First-principles data

Cd4SeS3 (Amm2) by GAM (remark: doubtful) -> average high-frequency dielectric constant 5.664, long-wavelength refractive index n∞ averaged over polarisation directions 2.380 [measured: CdSe0.25S0.75 (alloy, P63mc): refractive index 2.32 (film, transmission)]
Zr3TaC4 (Cmmm) by HSE06 -> cell volume per atom 12 Å3/atom
Li2Mg2TlGaO6 (C2), +1.5% biaxial strain in the (001) plane by r2SCAN -> strain energy per atom 4.044 meV per atom, average in-plane stress (σxx + σyy)/2 (tensile > 0) 4.253 GPa
CuPN2 (I-42d), +1.5% uniaxial strain along [110] by PBEsol -> theoretical band-gap energy 1.7 eV
SrPbHf2O6 (Imm2), -2% uniaxial strain along [001] by PBEsol -> strain energy per atom 3.951 meV per atom, tension-positive uniaxial stress -4.619 GPa
Hg2Cd4S3Se3 (P3m1), on the lattice of Hg2Zn4S3Se3 by HSE06 -> mean distance to the closest neighbouring atom 2.461 angstrom, mean distance d_avg of the 4 nearest atoms from the Cd site 2.484 angstrom
Cd5SnS4Te2 (P3m1) by HISS -> theoretical direct band gap 1.176 eV, reciprocal of the direction-averaged inverse hole effective mass 0.357 m₀
CdPtSn2O6 (Cmmm), -1.5% uniaxial strain along [001] by PBEsol -> lowest zone-center optical phonon frequency (negative if imaginary) 59.05 cm-1
vanadium diantimonide (VSb2) (I4/mcm) by HISS -> DOS near EF (about ±0.2 eV) 0.368 states/eV per atom
YCuIn (P63/mmc) by AM05 -> cell volume per atom 21 Å3/atom
Na2HgSiS4 (I-42m) by optPBE-vdW -> lowest zone-center optical phonon frequency (negative if imaginary) 41.98 cm-1
SrCaAu2P2 (Imm2) by PET-OMat-S (machine-learned potential) -> cell volume per atom 22 Å3/atom
Au2Ga2S3Se (C2) by GAM -> lowest zone-center optical phonon frequency (negative if imaginary) 44.94 cm-1
VGeP (I4mm) by r2SCAN -> cell volume per atom 13 Å3/atom
Mg2Zn3STe4 (R3m), +1.5% biaxial strain in the (11-20) plane by PBEsol (remark: doubtful) -> static dielectric constant 10
Ta6MoRh (Cmmm), on the lattice of V6MoRh by r2SCAN -> bulk resistivity at room temperature 6 μΩ-cm